First-principles data

Ga5AlP2Sb4 (C2), -2.4% biaxial strain in the (001) plane by PET-MAD-S 1.6 (machine-learned potential) → volume 25.0 Å³/atom
NiAgPd2Al2 (P3m1) by r2SCAN → formation energy -0.52 eV/atom
RbPbCl3 (R-3c) by PBEsol → calculated band gap 2.34 eV
CuSe (C2/m) by r2SCAN → volume 18.0 Å³/atom [experiment: CuSe (P63/mmc): volume 19.31 Å³/atom (diffraction)]
Zn5HgSe3Te3 (P3m1) by Stillinger-Weber (force field) → volume 26.4 Å³/atom
VMoPt8 (P4/m) by HSE06 → elastic constant C33 393.1 GPa, elastic constant C44 136.9 GPa, Poisson's ratio (Hill average) 0.338, longitudinal speed of sound in a polycrystal 4.699 km/s, transverse speed of sound in a polycrystal 2.324 km/s, elastic Debye temperature 316.3 K
Sn2VMo2S10 (P-3m1) by optB86b-vdW → density of states within about 0.4 eV of the Fermi level 0.444 states/eV per atom, spin polarisation near the Fermi level 30.38 %, largest spin moment on one atom 1.162 μB
Sr4Se3 (R-3m) by PBEsol → formation energy -1.74 eV/atom
LaYbH2O4 (Pm), -2.4% biaxial strain in the (100) plane by PBEsol → volume 11.2 Å³/atom
Nb4O5 (P42/nmc) by PBEsol (remark: doubtful: two programs disagree under PBEsol) → extinction coefficient at 589 nm 1.717
CoTi3Cu4 (P4mm) by OFR2 → volume 12.9 Å³/atom
C9H10P2 (P21) by HISS → calculated band gap 4.45 eV